{"formula": "Rh3Ru3H4", "sg": "R-3m", "xc": "DFT-r2SCAN", "formation energy [eV per atom]": 0.10}
{"formula": "AlBe3AgCu5", "sg": "P4mm", "xc": "DFT-r2SCAN", "formation energy [eV per atom]": -0.08}
{"formula": "KCuS2", "sg": "C2/c", "xc": "DFT-r2SCAN", "formation energy [eV per atom]": -0.55}
{"formula": "PtNiS2Cl2", "sg": "P-3m1", "xc": "r2SCAN+rVV10", "formation energy [eV per atom]": -0.78}
{"formula": "epsilon-Bi2O3", "sg": "Pccn", "xc": "DFT-r2SCAN", "formation energy [eV per atom]": -1.28, "experiment": "Bi2O3 (P21/c): formation enthalpy = -577 kJ/mol (298 K)"}
{"formula": "Sn2In4Cd2AsP7", "sg": "Cm", "xc": "r2SCAN+rVV10", "formation energy [eV per atom]": -0.24}
{"formula": "MgCoMo4O8", "sg": "F-43m", "xc": "DFT-r2SCAN", "formation energy [eV per atom]": -1.89}
{"formula": "Co3HoB2", "sg": "P6/mmm", "xc": "DFT-r2SCAN", "formation energy [eV per atom]": -0.44}
{"formula": "Al4O11As2", "sg": "R32", "xc": "r2SCAN+D4", "formation energy [eV per atom]": -2.43}
{"formula": "SnCd5Cs2Se8", "sg": "Cc", "xc": "r2SCAN+rVV10", "formation energy [eV per atom]": -0.88}
{"formula": "Hf6Se2S", "sg": "P-3m1", "case": "spin-paired calculation", "xc": "DFT-r2SCAN", "formation energy [eV per atom]": -0.96}
{"formula": "NbNaO3", "sg": "R3m", "xc": "DFT-r2SCAN", "formation energy [eV per atom]": -2.72, "experiment": "NbNaO3 (orthorhombic perovskite, Pbcm): formation enthalpy = -1299 kJ/mol (powder, 298 K, oxide melt solution calorimetry with thermochemical cycle)"}